1. cubic O2Sn in Pa-3: rigid-ion Morse (force field) V/N 11 Å^3/atom; vs expt.: O2Sn (P42/mnm): volume 11.92 Å³/atom (diffraction)
2. tetragonal Ge2NpRh2 in I4/mmm: HISS V/N 18 Å^3/atom